DFT results

SrHfNi2Sb2 [R3m], +1% uniaxial strain along [1-100]
functional: DFT (PBEsol)
average volume per atom: 21 Å³ per atom

YNi<sub>2</sub>Si<sub>2</sub> [I4/mmm, no. 139]
functional: r2SCAN meta-GGA
average volume per atom: 15 Å³ per atom
expt.: volume = 14.97 Å³/atom (diffraction)

SnGeSi<sub>2</sub>O<sub>8</sub> [Pm, no. 6]
functional: rigid-ion Morse (force field)
lowest ω<sub>opt</sub>(Γ) (< 0 if imaginary): -99.88 cm-1

WNbTe₄ [P6̄m2, no. 187], -2% biaxial strain parallel to (0001)
functional: rev-vdW-DF2
DOS near E<sub>F</sub> (about ±0.2 eV): 0.656 states/eV per atom
ΔE vs. the undeformed cell: 9.794 meV/atom
mean biaxial stress (tension positive): -2.823 GPa

HZO [P-42<sub>1</sub>m, no. 113]
functional: r2SCAN meta-GGA
average volume per atom: 13 Å³ per atom

titanium dioxide-II [Pbcn, no. 60], (010) biaxial strain, ε = -0.5%
functional: DFT (PBEsol)
theoretical band-gap energy: 2.6 eV
expt.: TiO2 (Pbcn): band gap = 3.18 eV (powder, nanostructure, valence-loss EELS and UV-VIS diffuse reflectance)

NaIrSi<sub>3</sub> [I4mm, no. 107]
functional: SevenNet-0 (machine-learned potential)
remark: doubtful: it relaxed to a cell whose proportions differ from the given one's by over 8%
average volume per atom: 17 Å³ per atom

CaZnO2 [P-4m2], -0.75% biaxial strain in the (001) plane
functional: DFT (PBEsol)
lowest ω<sub>opt</sub>(Γ) (< 0 if imaginary): 192.2 cm-1

TiSi<sub>2</sub>O<sub>6</sub> [C222, no. 21], P2 ordering, 67% unlike pairs
functional: PBE+U
total energy minus that of the C222 configuration in which 67% of pairs are unlike: 3.861 meV/atom

MgZnO<sub>2</sub> [Cm, no. 8], (010) biaxial strain, ε = -1%
functional: DFT (PBEsol)
theoretical band-gap energy: 1.8 eV
expt.: Mg0.5Zn0.5O (alloy): band gap = 4.5 eV (film, metastable solid solution)

NaGdGa<sub>6</sub> [P4/mmm, no. 123], (110) biaxial strain, ε = -4.5%
functional: DFT (PBE)
cell parameter a: 4.286 Å
lattice constant c: 8.205 Å
ρ<sub>calc</sub>: 6.617 g/cm³
⟨d<sub>NN</sub>⟩: 2.901 Å
shortest bond length from Ga to its first coordination sphere: 2.901 Å
maximum first-shell bond length around gallium: 3.155 Å

GaAlPSb [Pmm2, no. 25]
functional: DFT (PBEsol)
average volume per atom: 24 Å³ per atom

NaBiRu<sub>2</sub>O<sub>6</sub> [P4/mmm, no. 123]
functional: MACE-MPA-0 (machine-learned potential)
average volume per atom: 12 Å³ per atom

SnPI [P3m1, no. 156]
functional: r2SCAN+rVV10
average volume per atom: 29 Å³ per atom

InAuP2 [P-4m2]
functional: PET-OMat-S (machine-learned potential)
remark: without LO-TO splitting
highest Γ-point phonon frequency: 320 cm-1

spinel cobalt gallate, uniaxially strained by -1% along [110]
functional: DFT (PBE)
maximum local spin moment: 2.537 Bohr magnetons
ΔE vs. the undeformed cell: 0.738 meV/atom
uniaxial stress σ (positive in tension): -2.038 GPa

CuAlSSe [Pmm2]
functional: DFT (PBEsol)
average volume per atom: 20 Å³ per atom

NaLiSiH<sub>6</sub> [F-43m, no. 216]
functional: DFT (PBE)
cell parameter a: 7.057 Å
ρ<sub>calc</sub>: 1.211 g/cm³
⟨d<sub>NN</sub>⟩: 1.740 Å
shortest bond length from Li to its first coordination sphere: 1.923 Å
maximum first-shell bond length around lithium: 1.923 Å

GeSSe, ultrathin sheet
functional: r2SCAN meta-GGA
remark: doubtful
E<sub>vac</sub> − E<sub>CBM</sub>: 5.6 eV

B5N2Sb2As [C2]
functional: WC
remark: doubtful: it includes the strain energy of another functional's geometry
heat of formation: 0.2 eV/atom

W<sub>3</sub>Mo<sub>5</sub>N<sub>8</sub> [Cm, no. 8]
functional: DFT (PBE)
remark: doubtful: it includes the strain energy of another functional's geometry
heat of formation: -0.3 eV/atom

Cd<sub>2</sub>SeTe [P-4m2, no. 115]
functional: r2SCAN meta-GGA
theoretical lowest direct bandgap: 0.914 eV

β-silicon nitride, (0001) biaxial strain, ε = +0.5%
functional: PET-OMat-S+D3(BJ) (machine-learned potential)
average volume per atom: 11 Å³ per atom
expt.: unstrained Si3N4 (P63/m): volume = 10.39 Å³/atom (200 K, diffraction)

α-Ga<sub>4</sub>GeO<sub>8</sub>, (010) biaxial strain, ε = +1%
functional: PBE+D3
hole effective mass m<sub>h</sub>* harmonically averaged over directions: 3.104 m₀

HfSiC<sub>2</sub> [P6<sub>3</sub>mc, no. 186]
functional: DFT (PBEsol)
second-order elastic constant C<sub>13</sub>: 124.9 GPa
second-order elastic constant C<sub>33</sub>: 269.0 GPa
second-order elastic constant C<sub>44</sub>: 29.55 GPa

Mg<sub>3</sub>Mn<sub>4</sub>O<sub>7</sub> [Immm, no. 71], (100) biaxial strain, ε = -1.2%
functional: PET-OMat-S (machine-learned potential)
ΔE vs. the undeformed cell: 2.822 meV/atom
mean biaxial stress (tension positive): -3.506 GPa

ScPb2NbO6 [Pmm2], -0.8% uniaxial strain along [010]
functional: DFT (PBEsol)
remark: doubtful
hole effective mass m<sub>h</sub>* harmonically averaged over directions: 0.533 m₀

mercury thiogallate [I-4, no. 82], cell parameters taken from HgGa<sub>2</sub>Se<sub>4</sub>
functional: GW (G0W0@PBE)
theoretical lowest direct bandgap: 2.142 eV
expt.: unstrained HgGa2S4 (I-4): smallest direct gap = 2.84 eV

wurtzite boron nitride, (0001) plane strained biaxially by +3%, remaining dimensions unchanged
functional: DFT (PBEsol)
remark: without LO-TO splitting
highest Γ-point phonon frequency: 1080 cm-1
expt.: unstrained BN (hexagonal, AA' stacking, P63/mmc): highest zone-centre phonon = 1366 cm⁻¹ (Raman spectroscopy)

BaSrZr<sub>2</sub>O<sub>6</sub> [Imm2, no. 44], uniaxially strained by +2.4% along [001]
functional: DFT (PBE)
cell parameter a: 5.884 Å
unit cell dimension b: 8.298 Å
lattice constant c: 6.077 Å
ρ<sub>calc</sub>: 5.635 g/cm³
⟨d<sub>NN</sub>⟩: 2.227 Å
shortest bond length from Ba to its first coordination sphere: 2.720 Å

VTaC<sub>2</sub> [P4/mmm, no. 123]
functional: DFT (PBEsol)
DOS near E<sub>F</sub> (about ±0.2 eV): 0.486 states/eV per atom
Fermi velocity averaged over the Fermi surface: 5.334 10⁵ m/s

PbSi<sub>5</sub>Ge<sub>6</sub> [Cm, no. 8]
functional: HSE06 hybrid DFT
theoretical band-gap energy: 0.5 eV